First-principles data

formula  space group  system  measured  functional  remark  calculated band gap [eV]
TaNb5N6  P-62m  -  -  HSEsol  -  0.00
TiZrSn2Bi2  P4mm  -  -  r²SCAN  -  0.00
Sr2CrNbO6  C2/m  +3% uniaxial strain along [010]  unstrained Sr2CrNbO6 (Fm-3m): band gap = 2.36 eV (diffuse reflectance)  HSE06  not the ground state  3.28
rock-salt CaO  Fm-3m  -2% biaxial strain in the (111) plane  unstrained CaO (Fm-3m): band gap = 7.0 eV  PBEsol+D3(BJ)  -  3.51
CaN6  P21/m  -  -  HSEsol+SOC  -  4.69
ordered Si₀.₅Ge₀.₅  Imm2, orthorhombic  (001) in-plane biaxial strain of -2.4%  Si0.5Ge0.5 (alloy, amorphous): optical gap = 1.43 eV (film, hydrogenated a-Si,Ge:H, about 50 at.% Ge, magnetron sputtered, Tauc plot)  HSE06  -  0.43
LiYSe₂  P3m1, trigonal  -  -  r²SCAN  -  2.53
Sr₂CaSbBr₃  P4/mmm, tetragonal  -  -  r²SCAN  -  1.83
Ca2AuBi  Fm-3m  -2.25% biaxial strain in the (001) plane  -  WC  -  0.00
MoPt  Pmma, orthorhombic  applied [010]–[001] shear of +1.2%  -  LDA (VWN)  -  0.00
ordered MgTe₀.₂₅Se₀.₇₅  Pm3̄m, cubic  -  -  WC  -  1.23
Sb  C2/m  -  Sb (amorphous): band gap = 0.1 eV  LDA  -  0.00
TiNi₂B₂  I4/mmm, tetragonal  -  -  HSE12+SOC  -  0.00
SrBa3S4  R-3m  on the lattice of SrPb3S4  -  GGA-PBEsol  -  1.67
Ca₂NiPt₃  R3̄m, rhombohedral  -  -  r²SCAN  -  0.00
1T-Sc₂CCl₂  -  -  -  HISS  -  2.01
CdI2-type SiS2  P-3m1  +2.25% uniaxial strain along [11-20], other dimensions held  -  HSE06+D3(BJ)  -  1.97
CsIrTe2  R-3m  +0.75% uniaxial strain along [0001]  -  r2SCAN+D3(BJ)-ATM  -  1.14
ZrNbAlC  P6₃mc, hexagonal  -  -  AM05  -  0.00
ZrV2O4  Imma  -  -  optPBE-vdW  -  0.69
ZrBiSe  Immm, orthorhombic  lattice parameters set to ZrSbSe values  -  r²SCAN  -  0.00
Ta₂V₃  Fmmm, orthorhombic  under 8 GPa pressure  -  HSE06  -  0.00
wolframite-type gallium tantalate  -  uniaxially strained by +1% along [100], zero transverse strain  unstrained GaTaO4 (P2/c): band gap = 4.61 eV (powder, diffuse reflectance)  DD-RSH-CAM  -  6.39
sodium diselenide  P6₃/mmc, hexagonal  -  -  SOGGA11-X  -  3.30